At the HSE06 hybrid DFT level, a Na_Li center in Li2Sn2Se3 (P-1) (sublattice concentration 1/10) shows a calculated widest gap near the Fermi level of 0.497 eV and a calculated gap between filled and empty levels of 0.497 eV.
At the M08-SO level, a Bi_Mg center in monoclinic MgWO4 (sublattice concentration 1/4) (remark: doubtful) shows a calculated widest gap near the Fermi level of 3.420 eV. Experiment gives undoped MgWO4 (wolframite, monoclinic, P2/c) a band gap of 4.06 eV.
At the revPBE0 level, a Pb_Sn center in ordered Sn0.2Ge0.4Si0.4 (P-1) (sublattice concentration 1/6) (remark: doubtful) shows a calculated widest gap near the Fermi level of 1.349 eV and a calculated gap between filled and empty levels of 1.349 eV.
At the AM05 level, Mg2ScNbO6 (R3) shows a calculated widest gap near the Fermi level of 3.794 eV and a calculated gap between filled and empty levels of 3.794 eV.
At the GW (G0W0@HSE06) level, Al2O3 (P21/c) shows a calculated widest gap near the Fermi level of 7.471 eV and a calculated gap between filled and empty levels of 7.471 eV. Measurements on Al2O3 (α, R-3c) find a band gap of 8.8 eV (direct).
According to HSE06 hybrid DFT, ordered In0.125Ga0.625Al0.25As (R3m) has a calculated widest gap near the Fermi level of 1.023 eV and a calculated gap between filled and empty levels of 1.023 eV.
According to HSE06 hybrid DFT, a Hf_Ti center (site 1 of 4) in ordered TiPtGe0.5Si0.5 (R3m) (Hf doping level: 8.33%) has a calculated widest gap near the Fermi level of 1.687 eV and a calculated gap between filled and empty levels of 1.687 eV.
At the HSE06 hybrid DFT level, a neutral Zn-on-Mg antisite in MgCdZn2O4 (P-42m) (32-atom cell) shows a calculated widest gap near the Fermi level of 2.272 eV and a calculated gap between filled and empty levels of 2.272 eV.
At the B3LYP level, ordered W0.5Mo0.5S1.25Se0.75 (Cm) shows a calculated widest gap near the Fermi level of 1.623 eV and a calculated gap between filled and empty levels of 1.623 eV.
At the DFT (PBEsol) level, a neutral C_N center (site 2 of 2) in a sheet of ZnB2C8N8 (periodic cell with 19 atoms) shows a calculated widest gap near the Fermi level of 4.201 eV and a calculated gap between filled and empty levels of 0.368 eV.
At the DD-RSH-CAM level, a W_V center in scheelite ScVO4 (sublattice concentration 1/8) (remark: doubtful) shows a calculated widest gap near the Fermi level of 3.770 eV. As measured, undoped ScVO4 (I41/amd) has an optical gap of 3.49 eV (77 K, lowest band of the luminescence excitation spectrum).
At the HSE06 hybrid DFT level, Cl substituting for Te (site 1 of 3) in MgCd5Te6 (P-4m2) (1 in 12) shows a calculated widest gap near the Fermi level of 1.393 eV and a calculated gap between filled and empty levels of 0.000 eV.
At the r2SCAN+SOC level, a Cd_In center in K2InBiBr6 (R3) (sublattice concentration 1/4) shows a calculated widest gap near the Fermi level of 0.760 eV and a calculated gap between filled and empty levels of 0.000 eV.
According to WC, a Be_Ga center in GaBAs2 (I-42d) (sublattice concentration 1/16) has a calculated widest gap near the Fermi level of 0.824 eV and a calculated gap between filled and empty levels of 0.000 eV.
At the HSE06 hybrid DFT level, Ca7Mg2SN5 (P1) (closely spaced dopants) shows a calculated widest gap near the Fermi level of 1.318 eV and a calculated gap between filled and empty levels of 0.664 eV.
According to DFT (PBEsol), a 2D slab of Ca2MnBr6 has a calculated widest gap near the Fermi level of 1.871 eV and a calculated gap between filled and empty levels of 1.871 eV.